Calculated properties

Pb4Sn4S4TeSe3 (space group I4/mmm)
functional: PET-OMAD-S (machine-learned potential)
compression modulus: 51 GPa

Ta2VCN2 (space group Amm2), (010) surface, 4.5 Å film
functional: DFT (PBE)
avg. NN distance rNN: 1.928 Å
film thickness t from the outermost nuclear positions: 3.293 Å
minimum atomic pair distance r_min: 1.853 Å

LaRhGe3 (space group I4mm), Sn substituting for Ge (4-fold site), 1 in 15
functional: PET-MAD-S 1.6 (machine-learned potential)
substitution energy E_sub: 0.25 eV

CaAsTe3 (space group R-3), sheet, 3 layers
functional: PBE+D3(BJ)
ionization energy: 5.42 eV

La2S3 (space group Pnma)
functional: MACE-MPA-0 (machine-learned potential)
ΔHf: -2.21 eV per atom
lab value: formation enthalpy = -1184 kJ/mol

NbWSe4 (space group P-6m2), Sb substituting for Se (next to 3 Nb), 1 in 16
functional: PBE+D3(BJ)
substitution energy E_sub: 1.66 eV

In2GaAs3 (space group Imm2), (010) surface, 12.6 Å film
functional: PET-OMat-S (machine-learned potential)
surface formation energy: 0.47 J/m^2

Al4TiLa(11-20) slab (space group P6/mmm, no. 191), d_slab = 6.7 Å
functional: PET-OMAD-S (machine-learned potential)
surface formation energy: 1.01 J/m^2